Computed values

Ag6InZn [P4/mmm, no. 123]; PBE; volume per atom 18.0 Å³ per atom
B4Co5Fe3 [Amm2, no. 38], uniaxial strain ε = +1% along [010]; PBE; volume per atom 8.8 Å³ per atom
GeMoSi [I4mm, no. 107], uniaxial strain ε = +4.5% along [110]; PBE; volume per atom 15.0 Å³ per atom
FeMnTa2 [P4/mmm, no. 123]; SevenNet-l3i5 (machine-learned potential); volume per atom 14.1 Å³ per atom
η′-Cu6Sn5, (001) biaxial strain, ε = +3%; r2SCAN; volume per atom 18.3 Å³ per atom [experiment: unstrained Cu6Sn5 (C2/c): volume 17.78 Å³/atom (diffraction)]
rock-salt AgF [Fm-3m, no. 225]; r2SCAN; volume per atom 14.9 Å³ per atom [experiment: volume 14.89 Å³/atom (diffraction)]
InNTi2 [P63/mmc, no. 194]; MACE-MPA-0 (machine-learned potential); volume per atom 14.6 Å³ per atom
LaO3Y [P3m1, no. 156], uniaxial strain ε = +2% along [11-20]; PBEsol; volume per atom 14.7 Å³ per atom
O8Ti3W [Cm, no. 8], (001) biaxial strain, ε = -1.6%; LDA; volume per atom 10.8 Å³ per atom
CHfMoN [R3m, no. 160]; SevenNet-0 (machine-learned potential); volume per atom 11.0 Å³ per atom
CaSc2Si2O8 [P-3c1]; MACE-MPA-0 (machine-learned potential); volume per atom 14.9 Å³ per atom
NiPdPtRu [Pmmm, no. 47]; PET-OMAD-S (machine-learned potential); volume per atom 13.4 Å³ per atom
Co2IrRu [C2/m, no. 12]; PET-OMat-S (machine-learned potential); volume per atom 12.6 Å³ per atom
L1₀-ordered AgAu, uniaxial strain ε = +2% along [100]; optB88-vdW; volume per atom 17.8 Å³ per atom
Li2O [Pn-3m, no. 224]; rev-vdW-DF2; volume per atom 12.1 Å³ per atom [experiment: Li2O (Fm-3m): volume 8.19 Å³/atom (diffraction)]
antiperovskite Sr3SnO [Pm-3m], -1% uniaxial strain along [110]; PET-MAD-S 1.6 (machine-learned potential); volume per atom 27.2 Å³ per atom